Simulation summary

Crystal  Space group  Case  Theory  Remark  Result  observed
3R-MoSSe  -  freestanding sheet, 2L  HSE06  -  computed bandgap energy 1.21 eV  MoSSe (P3m1): optical gap = 1.78 eV (film, 1 layer, 0 K, photoluminescence of the neutral exciton)
tetragonal BaCdSbF  P4/nmm  -  HSE06@PBE  -  computed lowest direct bandgap 0.839 eV  -
orthorhombic ZnCdTe2  Pmc21  -  r²SCAN  doubtful: it includes the strain energy of another functional's geometry  alloy formation enthalpy from the P63mc parent compounds CdTe and ZnTe 8.338 meV per atom  -
rhombohedral InGaS2  R3m  freestanding sheet, 2L  HSE06@PBE  doubtful  ionization potential (IP) 6.82 eV  -
hexagonal Hf3Mo2WN6  P-62m  -  r²SCAN  -  formation energy from the elements -1.00 eV/atom  -
(100)-oriented tetragonal PbSn4Se5 surface  I4/mmm  8.5 Å slab  PET-OMAD-S (machine-learned potential)  -  γ_surf 0.30 J m-2  -
tetragonal ScTaGe2Te2  P4mm  Ga replacing Ge (GaGe), site fraction 1/8  PBEsol  -  electronic density of states near the Fermi level (within about 0.4 eV) 0.317 states/eV per atom  -
(010)-oriented wolframite-type scandium tantalate surface  -  11.3 Å slab  r²SCAN  -  ionization potential (IP) 7.29 eV  -
L10 NiZn  P4/mmm  -  PBEsol  -  electronic density of states near the Fermi level (within about 0.2 eV) 0.316 states/eV per atom  -
L10 PdNi  P4/mmm  (110) surface, 5.6 Å film  r²SCAN+rVV10  -  work function 4.94 eV  -
breithauptite (nickel antimonide)  P63/mmc  (10-10) facet, 13.7 Å slab  PBEsol  doubtful: it includes the strain energy of another functional's geometry  γ_surf 0.98 J m-2  -
(110)-oriented cubic yttrium platinum bismuthide surface  F-43m  11.9 Å slab  PBEsol  -  work function 3.68 eV  -
orthorhombic W4Ni3  Fmm2  Mn replacing W (MnW) (site 4 of 4), dopant: Mn, 25%  r²SCAN  -  electronic density of states near the Fermi level (within about 0.4 eV) 0.719 states/eV per atom; spin polarization near the Fermi level -2.12 %; total spin magnetic moment of the cell 3.889 Bohr magnetons; largest local spin magnetic moment μ_spin 3.490 Bohr magnetons  -
(010)-oriented orthorhombic PdNiSi2 surface  Pmn21  5.4 Å slab  PBE  -  work function 4.83 eV  -
triclinic Ca2Be4As3P  P1  Se replacing As (SeAs) (site 2 of 3), site fraction 1/15  PBE+D3  doubtful: it includes the strain energy of another functional's geometry  substitution energy E_sub -0.11 eV  -
monoclinic Be24HfMn  C2/m  neutral vacant Be site (VBe) (site 3 of 10), periodic cell with 26 atoms  AM05  -  electronic density of states near the Fermi level (within about 0.4 eV) 0.231 states/eV per atom; spin polarization near the Fermi level -0.53 %; total spin magnetic moment of the cell 2.075 Bohr magnetons; largest local spin magnetic moment μ_spin 2.218 Bohr magnetons  -
romarchite (tin monoxide)  -  -  rev-vdW-DF2  -  computed bandgap energy 0.22 eV  band gap = 0.7 eV
Ge3Si3N8  C2  neutral Si vacancy (site 1 of 2), 28-atom cell, from the pure elements  MACE-MPA-0 (machine-learned potential)  -  E_form 9.29 eV  -
monoclinic silicon  C2/m  -  PBEsol  -  lattice constant a 13.80 Å; unit cell dimension b 3.843 Å; unit-cell parameter c 6.327 Å; volumetric mass density 2.238 g/cm^3; nearest-neighbor distance averaged over all atoms 2.337 Å; angle β between the conventional lattice vectors a and c 96.75 degrees  Si (diamond type, Fd-3m): density = 2.33 g/cm³
orthorhombic InAlAsP  Pmm2  neutral vacant In site (VIn), periodic cell with 32 atoms  PBEsol  -  average displacement of first-nearest-neighbor atoms away from the defect site -0.314 Å; maximum host-atom displacement 0.554 Å  -
HfZrTa2Nb2N6  Cm  -  LDA  -  electronic density of states near the Fermi level (within about 0.4 eV) 0.325 states/eV per atom  -
monoclinic K8SnPbI12  P2/m  -  PBEsol  -  me* 0.70 mₑ  -
TaMoS4  -  freestanding sheet  PBEsol  doubtful: the cell and its end members may not have kept one structure  alloy formation energy referenced to the corresponding MoS2 and TaS2 sheets 15.56 meV per atom  -
tetragonal Cu2AlGaS4  I-4  -  MACE-MPA-0 (machine-learned potential)  -  formation energy from the elements -0.71 eV/atom  -
rhombohedral Al3InS6  R3  -  PBEsol  doubtful  me* 0.55 mₑ  -
rhombohedral ZnGeSn2O6  R3  -  LDA  -  formation energy from the elements -1.67 eV/atom  -
VNbO4  P-421m  (100) surface, 9.4 Å film  PBEsol  -  electronic density of states near the Fermi level (within about 0.2 eV) 0.415 states/eV per atom; spin polarization near the Fermi level 93.48 %; largest local spin magnetic moment μ_spin 1.806 Bohr magnetons  -
Hg6S5I  P1  close pair  PBE  -  minimum I–I separation 5.439 Å  -
HfSSe  -  neutral Se vacancy in a sheet, 36-atom cell  PBE  doubtful  work function 4.76 eV  -
InB2N3  -  freestanding sheet  PBE+D3(BJ)  -  EA 1.69 eV  -
Si7Ge  Cm  Al substituting for Si (site 5 of 7), 14.3% Al  r²SCAN  -  lattice constant a 14.70 Å; unit cell dimension b 3.837 Å; unit-cell parameter c 6.710 Å; mean dopant-site bond length (CN = 4) 2.449 Å; relative change in volume per atom 3.268 %  -
(10-10)-oriented wurtzite boron nitride surface  -  8.8 Å slab  PBEsol  -  ionization potential (IP) 6.40 eV  -